DFT results

VPd3 in Pm-3m | DFT (PBEsol) (remark: without LO-TO splitting) | highest zone-center phonon: 221 cm⁻¹
Zn5S2Se2Te in R3m | PET-MAD-S 1.6 (machine-learned potential) (remark: without LO-TO splitting) | highest zone-center phonon: 326 cm⁻¹
AuLi in Pm-3m, lattice fixed to that of PdLi | PET-OMat-S (machine-learned potential) (remark: without LO-TO splitting) | highest zone-center phonon: 404 cm⁻¹
In2GaAsSb2 in P3m1 | RPBE (remark: without LO-TO splitting) | highest zone-center phonon: 195 cm⁻¹
NbN in I41md | DFT (PBE) (remark: without LO-TO splitting) | highest zone-center phonon: 571 cm⁻¹
Al3PBiSb in P3m1 | PET-OMat-S (machine-learned potential) (remark: without LO-TO splitting) | highest zone-center phonon: 401 cm⁻¹
Bi2Te3, freestanding sheet, -0.5% in-plane biaxial strain | PET-OMat-S+D3(BJ) (machine-learned potential) (remark: without LO-TO splitting) | highest zone-center phonon: 150 cm⁻¹
NaCl-type CsI, biaxially strained by +3% in the (001) plane | PET-MAD-S 1.6 (machine-learned potential) (remark: without LO-TO splitting) | highest zone-center phonon: 65 cm⁻¹; vs measured: unstrained CsI (Pm-3m): highest zone-centre phonon = 63.71 cm⁻¹ (measured phonon dispersion)
ScBN2 in P-6m2 | rev-vdW-DF2 (remark: without LO-TO splitting) | highest zone-center phonon: 911 cm⁻¹
HgZnGaP2 in P2/m | PET-OMAD-S (machine-learned potential) (remark: without LO-TO splitting) | highest zone-center phonon: 390 cm⁻¹
Lu2RhCoC2 in Pmmm | MACE-MPA-0 (machine-learned potential) (remark: without LO-TO splitting) | highest zone-center phonon: 833 cm⁻¹
cubic BaSnO3 in Pm-3m, -0.75% uniaxial strain parallel to [110] | PET-OMat-S (machine-learned potential) (remark: without LO-TO splitting) | highest zone-center phonon: 580 cm⁻¹; vs measured: BaSnO3 (cubic perovskite, Pm-3m): highest zone-centre phonon = 723 cm⁻¹ (single crystal, LO3 mode, flux-grown, far-IR spectroscopy)
InLiO in P4/mmm, biaxially strained by +0.5% in the (001) plane | DFT (PBEsol) (remark: without LO-TO splitting) | highest zone-center phonon: 367 cm⁻¹
PdRu3 in Pm-3m | DFT (PBEsol) (remark: without LO-TO splitting) | highest zone-center phonon: 217 cm⁻¹
NbSi in Cmmm | DFT (PBE) (remark: without LO-TO splitting) | highest zone-center phonon: 394 cm⁻¹
PdNi in Pm-3m | PET-OMat-S (machine-learned potential) (remark: without LO-TO splitting) | highest zone-center phonon: 209 cm⁻¹